Computed values

Compound & Space group & Theory & Result & experiment \\
\hline
C4H4ClNOS & P2_1/c & r2SCAN+rVV10 & average volume per atom 12.2 Å³ per atom & volume 12.77 Å³/atom (173 K, diffraction) \\
Y2NiSn4 & Amm2 & DFT-r2SCAN & formation energy from the elements -0.59 eV/atom & - \\
Ca2Pd3As3 & Immm & DFT-r2SCAN & ε″ (interband, 3 eV) 8.9; ε″ (interband, 5 eV) 6.1 & - \\
ScTiZn2 & P4/mmm & DFT-r2SCAN & DOS at the Fermi level 0.40 per eV per atom & - \\
MgZnV2O6 & Cm & r2SCAN+U & electron density-of-states effective mass 11 m₀; effective density of states in the conduction band at 300 K 9.7e+20 per cm³; energy difference from the first conduction band to the next with the same spin 0.25 eV; energy offset to the CBM of the other spin channel 0.72 eV; hole effective mass 4.5 m₀; hole density-of-states effective mass 5.7 m₀ & - \\
ScPd2Cu & Fm-3m & DFT-r2SCAN & ε″ (interband, 3 eV) 15; ε″ (interband, 5 eV) 6.9 & - \\
GdScSb & P4/nmm & r2SCAN+rVV10 & shortest Sc–Sb bond length 3.03 Å; shortest Gd–Sb bond length 3.17 Å & - \\
LaAgGa2 & Cmcm & DFT-r2SCAN & principal component of the electric field gradient at the gallium site -2.03 ×10²¹ V/m²; asymmetry parameter of the electric field gradient at Ga 0.12; Ga NQCC (absolute value) 8.38 MHz; highest Ga NQR frequency 4.20 MHz & - \\
K2BaCd2O4 & C2/m & r2SCAN shifted to the HSE06 gap & index of refraction at 19° to the a-axis for a wavelength of 589 nm 1.85; refractive index n_b at 589 nm 1.88; refractive index n for 589 nm light polarised at 56° to the c axis 2.07 & - \\
Ruddlesden-Popper Ba2PbO4 & - & DFT-r2SCAN & shear modulus 47.5 GPa; elastic modulus (E) 123 GPa; Poisson's ratio 0.29; ρ 7.29 g/cm^3; bulk modulus under hydrostatic loading 96.6 GPa; universal elastic anisotropy index 0.18 & density 7.34 g/cm³ (tetragonal) \\
HfTi4Se10 & P-3m1 & r2SCAN+rVV10 & average volume per atom 22.7 Å³ per atom & - \\
Ta2TeO8 & C2/m & DFT-r2SCAN & electron mass 2° off the [101] direction 0.51 m₀; electron m* (∥ b) 0.90 m₀; electron mass 20° off the [10−1] direction 2.1 m₀ & - \\
WRh2Zn2 & Cmmm & DFT-r2SCAN & ε″ (interband, 3 eV) 17; ε″ (interband, 5 eV) 11 & - \\
SrZnBi2 & I4/mmm & r2SCAN+rVV10 & Zn NQCC (absolute value) 4.30 MHz; highest Zn NQR frequency 1.29 MHz & - \\
Nb4AlGeC2 & P-6m2 & DFT-r2SCAN & Nb 4d contribution to N(E_F) in states per eV per Nb atom 0.47; Al 3p contribution to N(E_F) in states per eV per Al atom 0.088; Ge 4s contribution to N(E_F) in states per eV per Ge atom 0.014; Ge 4p contribution to N(E_F) in states per eV per Ge atom 0.26; C 2p contribution to N(E_F) in states per eV per C atom 0.061 & - \\
LiNiScF6 & P4_2nm & r2SCAN+U shifted to the HSE06 gap & ordinary refractive index at 589 nm 1.51; refractive index at 589 nm for light polarized along c 1.54 & - \\
RhTiRuSe4 & Cm & DFT-r2SCAN & shortest Ru–Se bond length 2.45 Å; shortest Ti–Se bond length 2.45 Å; shortest Rh–Se bond length 2.48 Å & - \\
Ba2Pd6ZnP & R-3m & DFT-r2SCAN & 3p orbital population per P atom (occupied states) 3.8; DOS-weighted average of E − E_F over occupied P 3p states -4.18 eV & - \\
ScNiSi2 & Cmcm & DFT-r2SCAN & ε″ (interband, 0.5 eV) 39; ε″ (interband, 0.75 eV) 27; ε″ (interband, 1 eV) 21; ε″ (interband, 1.25 eV) 17; ε″ (interband, 1.5 eV) 17; ε″ (interband, 2 eV) 17 & - \\
Sm4MgRh & F-43m & DFT-r2SCAN & absorption cross section per particle volume (C_abs/V) for a small sphere immersed in water, 400 to 700 nm 16 μm²/μm³; absorption cross section per particle volume (C_abs/V) for a small sphere immersed in water, 700 to 1350 nm 5.4 μm²/μm³ & - \\
WCo3 & Pm-3m & DFT-r2SCAN & saturation magnetic polarisation J_s 0.26 T; spin polarization at the Fermi level -39 % & - \\
Ca2NiCu & R3m & r2SCAN+rVV10 & ħω_p (intraband, unscreened) 4.35 eV; minimum principal-axis bare plasma energy ħω_p,min 4.26 eV; lowest volume plasmon energy E_p 8.73 eV; plasmonic quality factor −ε_1/ε_2 at 633 nm 0.37; solar-weighted absorptance of an optically thick sample 39 %; daylight transmission at 10 nm thickness 39 % & - \\
SrSc2MgAu4 & R-3m & DFT-r2SCAN & D(E_F) with spin-orbit interaction 0.67 per eV per atom & - \\
Rb2ReO4 & C2/m & DFT-r2SCAN & principal component of the electric field gradient at the rhenium site 12.1 ×10²¹ V/m²; asymmetry parameter of the electric field gradient at Re 0.72; Re NQCC (absolute value) 569 MHz; highest Re NQR frequency 158 MHz & - \\